In the lab, C4H6S4 (P21/c) shows a = 3.986, b = 11.753, c = 8.154 Å (293 K, diffraction, on the paper's own axes). With r2SCAN+D3(BJ), we obtain for C4H6S4 (space group P2_1/c) an a of 3.863 Å, a unit cell dimension b of 11.51 Å, a cell length c of 8.033 Å, a ρ of 1.716 g/cm³, an average nearest-neighbour interatomic distance of 1.318 Å and an angle between the a and c axes of the conventional cell of 98.65 degrees.
Calculations on Ba3La3InO9 (space group R3) with PBEsol yield a cell volume per atom of 18.4 Å³/atom.
Calculations on CO (carbon monoxide) (space group Pnma) (at 2 gigapascals) with DD-r2SCANH yield a calculated bandgap of 10.23 eV.
With r2SCAN, we obtain for KIBr6 (space group P-1) an enthalpy of formation of -0.72 eV per atom.
Calculations on SrSnS2 (space group R-3m) with HSE06 yield a CBM effective mass of 0.28 m0.
Calculations on Cd3Hg4SSe6 (space group Cm) with PBEsol yield a cell volume per atom of 28.2 Å³/atom.
With HSE06+D3, we obtain for Hf2Zr2S7Se (space group P3m1) (+1% [0001] uniaxial strain) a calculated bandgap of 1.16 eV.
With r2SCAN-L, we obtain for InGaAlSb3 (space group I4mm) an enthalpy of formation of 0.00 eV per atom.
Calculations on Zr4WC4 (space group I4/m) with HSE06 yield a lowest zone-centre optic mode frequency (negative when imaginary) of 162.7 cm^-1.
Calculations on Ruddlesden-Popper distrontium stannate (space group I4/mmm) with r2SCAN yield a cell volume per atom of 14.9 Å³/atom.
With SevenNet-l3i5+D3(BJ) (machine-learned potential), we obtain for CsZnIrCl6 (space group P312) a lowest zone-centre optic mode frequency (negative when imaginary) of 37.43 cm^-1.
Calculations on La5Y3Sb8 (space group R-3m) with r2SCAN yield an a of 9.102 Å, a cell length c of 22.26 Å, a ρ of 6.037 g/cm³ and an average nearest-neighbour interatomic distance of 3.189 Å.